{"compound": "In5Sn2", "space_group": "C2/m", "method": "r²SCAN", "imaginary dielectric function ε2 (interband only) at 3 eV": 6.6, "imaginary dielectric function ε2 (interband only) at 5 eV": 1.3}
{"compound": "monoclinic PtYCa2O6", "space_group": "P21/c", "method": "r²SCAN", "Bader volume averaged over Ca sites [Å^3]": 11.9, "Bader volume averaged over Y sites [Å^3]": 12.0, "Bader volume averaged over Pt sites [Å^3]": 11.7, "Bader volume averaged over O sites [Å^3]": 13.5}
{"compound": "tetragonal In4Au3AgBa2", "space_group": "P-4m2", "method": "r²SCAN", "Re(ε) at 633 nm": -13, "ε″(633 nm)": 17}
{"compound": "orthorhombic ZnCu2CaSi", "space_group": "Imm2", "method": "r²SCAN", "ρλ along the worst axis [×10⁻¹⁶ Ω m²]": 16.8}
{"compound": "cubic In4Pt13La6", "space_group": "Im-3m", "method": "r²SCAN", "lightness in the CIE L*a*b* color space": 75, "a* (CIELAB colour)": 4, "color parameter b*": 2, "colour coordinate C* (CIELAB)": 4}
{"compound": "tetragonal Rh5Sc3B2", "space_group": "P4/mbm", "expt.": "volume = 13.68 Å³/atom (diffraction)", "method": "r²SCAN", "mean atomic volume [Å³/atom]": 13.8}
{"compound": "tetragonal Mg2Cs3Br7", "space_group": "I4/mmm", "method": "r2SCAN + spin-orbit coupling", "valence-band spin splitting [meV]": 0.00, "spin-splitting coefficient αVB [eV Å]": 0.00, "CB spin splitting [meV]": 0.00, "linear spin-splitting coefficient of the conduction band [eV Å]": 0.00}
{"compound": "ZnAu2O4", "space_group": "I41/a", "method": "r2SCAN shifted to the HSE06 gap", "E_onset (direct absorption, α = 1/μm) [eV]": 3.02, "theoretical absorption onset energy minus bandgap [eV]": 0.20, "E_onset (direct absorption, α = 10/μm) [eV]": 3.13, "α_dir(589 nm) [per μm]": 0.00, "ideal solar conversion efficiency of a 0.5 micron thick PV cell without phonon-assisted absorption [%]": 4.7}